Calculated properties

Within r2SCAN+U, La₅W₂O₁₂ [C2/m] is found to have a calculated band gap of 1.02 eV. Within DFT (r2SCAN), Hf₃Si [P4₂/n] is found to have a calculated band gap of 0.00 eV. HfB₂O₅ [P2₁] was studied in hybrid DFT (HSE06), where its calculated band gap equals 6.18 eV. Within hybrid DFT (HSE06), K₈Sr₄Hg₄BiSb₃As₄ [Pm] is found to have a calculated band gap of 0.50 eV. Within hybrid DFT (HSE06), CoCrO₃ [R-3] is found to have a calculated band gap of 3.83 eV. Within hybrid DFT (HSE06), Al2(CN2)3 [R-3c] is found to have a calculated band gap of 4.21 eV. La2Nb12W3O37 [C2/m] was studied in DFT (PBEsol), where its calculated band gap equals 0.00 eV. CsInSi₇Te₁₂ [P1] was studied in hybrid DFT (HSE06), where its calculated band gap equals 2.51 eV. Within DFT (r2SCAN), A15 Zr₃Hg is found to have a calculated band gap of 0.00 eV. CsKI₂ [P4/mmm] was studied in hybrid DFT (HSE06), where its calculated band gap equals 4.78 eV. Within HSEsol, Sr₃Pb₂Ti₆SnO₁₈ [Amm2] is found to have a calculated band gap of 2.14 eV. SrRh₂O₄ [P2₁/m] was studied in hybrid DFT (HSE06), where its calculated band gap equals 3.20 eV. Within r2SCAN+rVV10, Ba4AgHgSnSb [P4/mmm] is found to have a calculated band gap of 0.00 eV. CuNb₃O₈ [P2₁/c] was studied in hybrid DFT (HSE06), where its calculated band gap equals 2.09 eV. Measurements on CuNb3O8 (P21/c) find a band gap of 1.27 eV (powder, optical absorption edge). Within hybrid DFT (HSE06), CaO [P6₃/mmc] is found to have a calculated band gap of 5.43 eV. As measured, CaO (Fm-3m) has a band gap of 7.0 eV. Within DD-r2SCANH with spin-orbit coupling, BaSbO₃ [R-3] is found to have a calculated band gap of 1.88 eV. Experimentally, BaSbO3 (breathing-distorted cubic perovskite, Fm-3m) has a smallest direct gap of 2.54 eV (powder, 300 K, diffuse reflectance spectroscopy). Within DFT (r2SCAN), La₂YGa₂Al₃O₁₂ [I4₁/acd] is found to have a calculated band gap of 4.36 eV. InSiSe₃ [R-3] was studied in DD-RSH-CAM with spin-orbit coupling, where its calculated band gap equals 1.79 eV. CuGaS2 [Pca21] was studied in DFT (r2SCAN), where its calculated band gap equals 1.33 eV. When CuGaS2 (chalcopyrite, I-42d) is measured, the band gap is 2.4 eV. BeZn₃Al₄Sb₄Te₄ [Pm] was studied in hybrid DFT (HSE06), where its calculated band gap equals 1.96 eV. Within hybrid DFT (HSE06), RbK₂InBi₂ [Ibam] is found to have a calculated band gap of 0.59 eV. Within hybrid DFT (HSE06), B2O3 [Pbca] is found to have a calculated band gap of 10.46 eV. In the lab, B2O3 (amorphous) shows an optical gap of 7.2 eV (UV absorption edge). Within r2SCANh, Mg₃ZnSi₃As₆Te [R3] is found to have a calculated band gap of 2.27 eV. Within HSEsol, Be2PH [Cmcm] is found to have a calculated band gap of 2.10 eV. Within r2SCAN+rVV10, Rb2MgBr4 [I4/mmm] is found to have a calculated band gap of 4.52 eV. Within hybrid DFT (HSE06), YBiHf2O7 [Cc] is found to have a calculated band gap of 5.02 eV. Within DD-r2SCANH with spin-orbit coupling, In4AsP3 [P-43m] is found to have a calculated band gap of 1.20 eV. CaInGaO4 [P21/c] was studied in hybrid DFT (HSE06), where its calculated band gap equals 4.19 eV. hexagonal Bi₂Ge₂Te₅ [P-3m1] was studied in hybrid DFT (HSE06), where its calculated band gap equals 0.98 eV. Gd₂Si₂O₇ [C2/m] was studied in DFT (r2SCAN), where its calculated band gap equals 5.02 eV. Within HSE06+D3, CdZnTe₂ [I-42d] is found to have a calculated band gap of 2.00 eV. Nd₂Zn₅Ge₃ [Amm2] was studied in DFT (r2SCAN) (remark: 4f levels left out), where its calculated band gap equals 0.00 eV.